Simulation summary

| Compound | Space group | System | Functional | Result | experiment |
|---|---|---|---|---|---|
| AuRhTi | C2/c | - | r2SCAN | density of states within about 0.2 eV of the Fermi level 0.410 states/eV per atom | - |
| AgAu | P3̄m1 | - | PBEsol | density of states within about 0.2 eV of the Fermi level 0.298 states/eV per atom; mean Fermi velocity 12.22 10⁵ m/s; Drude plasma energy (mean over directions) 8.485 eV; Drude plasma energy (in the basal plane) 8.890 eV; Drude plasma energy (along c) 7.609 eV; resistivity times mean free path, ρλ (mean over directions) 8.823 10⁻¹⁶ Ω m² | Au0.5Ag0.5 (alloy, Fm-3m): plasma energy 9.02 eV (film, Drude term of a Drude plus two-critical-point model) |
| AgPt | Pmmn | - | r2SCAN+SOC | density of states within about 0.2 eV of the Fermi level 0.393 states/eV per atom; mean Fermi velocity 7.554 10⁵ m/s | - |
| L12 InPt₃ | Pm3̄m | under uniaxial strain of +1.5% in the [111] direction | rev-vdW-DF2 | density of states within about 0.2 eV of the Fermi level 0.787 states/eV per atom; mean Fermi velocity 3.845 10⁵ m/s; energy relative to the unstrained cell 2.507 meV/atom; uniaxial stress, positive in tension 3.326 GPa | - |
| LaFeAl4Ge2 | R-3m | - | optPBE-vdW | density of states within about 0.2 eV of the Fermi level 0.599 states/eV per atom | - |
| Mo₃HfN₄ | Pm3̄m | using the HfTi₃N₄ cell parameters | LDA | density of states within about 0.2 eV of the Fermi level 0.710 states/eV per atom | - |
| Cr₂WTa | Fm3̄m | - | SOGGA | density of states within about 0.2 eV of the Fermi level 0.575 states/eV per atom; mean Fermi velocity 5.260 10⁵ m/s | - |
| ordered In₀.₅Ga₀.₅ | P6̄m2 | - | PBEsol | density of states within about 0.2 eV of the Fermi level 0.438 states/eV per atom; mean Fermi velocity 13.56 10⁵ m/s; Drude plasma energy (mean over directions) 10.51 eV; Drude plasma energy (in the basal plane) 10.23 eV; Drude plasma energy (along c) 11.05 eV; resistivity times mean free path, ρλ (mean over directions) 6.691 10⁻¹⁶ Ω m² | - |
| distrontium cuprate (Sr₂CuO₃) | Immm | +2% biaxial (010) strain at constant perpendicular cell length | r2SCAN+D4 | density of states within about 0.2 eV of the Fermi level 0.120 states/eV per atom | - |
| In₂FeMn | Fm3̄m | - | PBEsol | density of states within about 0.2 eV of the Fermi level 1.044 states/eV per atom; mean Fermi velocity 3.147 10⁵ m/s; spin polarisation near the Fermi level -58.81 %; largest spin moment on one atom 3.254 μB | - |
| La₂Al | P4/mmm | using the MgLa₂ cell parameters | r2SCAN | density of states within about 0.2 eV of the Fermi level 1.096 states/eV per atom; Drude plasma energy (mean over directions) 2.869 eV; Drude plasma energy (in the basal plane) 3.106 eV; Drude plasma energy (along c) 2.324 eV; resistivity times mean free path, ρλ (mean over directions) 21.49 10⁻¹⁶ Ω m²; resistivity times mean free path, ρλ (in the basal plane) 18.59 10⁻¹⁶ Ω m² | - |
| CdSe | Fm-3m | - | r2SCAN+D3(BJ) | density of states within about 0.2 eV of the Fermi level 0.171 states/eV per atom; mean Fermi velocity 3.193 10⁵ m/s | - |